Crystal  Space group  Case  Theory  Volume [Å³ per atom]  measured
ZrGa8  I4/mmm  -  DFT-PBE  18.3  -
Al3AsSb2  Imm2  -1% biaxial strain in the (001) plane  DFT-PBE  27.6  -
ZnSnO2  I4mm  -  DFT (LDA)  15.4  -
CuSnAl2S5  P3m1  at 2 GPa  DFT (LDA)  17.1  -
hexagonal Gd2O3  -  -  DFT-PBE  14.5  Gd2O3 (Ia-3): volume = 15.70 Å³/atom (diffraction)
W3MoO12  P4/mmm  -0.5% biaxial strain in the (001) plane  DFT-PBEsol  13.6  -
Ge5SiN8  F-43m  -  DFT-PBEsol  9.7  -
cubic CoZrF6  -  -  DFT-r2SCAN  16.3  volume = 15.93 Å³/atom (diffraction)
MgTiO3  I4/mcm  -  DFT-PBE  10.6  MgTiO3 (R-3): volume = 10.25 Å³/atom (diffraction)
MnPtNi6  P4/mmm  +2% uniaxial strain along [110]  DFT-PBEsol  11.3  -
Al2PAs  R3m  +1% biaxial strain in the (0001) plane  GFN1-xTB (tight binding)  21.8  -
Hg2Zn2S3Se  P3m1  -  DFT-PBEsol  23.0  -
zincblende ZnO  -  +0.8% uniaxial strain along [111]  PBE+D3(BJ)  12.2  unstrained ZnO (P63mc): volume = 11.90 Å³/atom (298 K, diffraction)
TaNb5N6  P-6m2  at 10 GPa  DFT-PBE  10.4  -
NaLiNi2O4  C2/m  +1% biaxial strain in the (001) plane  DFT-PBE  9.6  -
BiTe  R-3m  -  DFT-PBE  33.7  BiTe (P-3m1): volume = 33.94 Å³/atom (diffraction)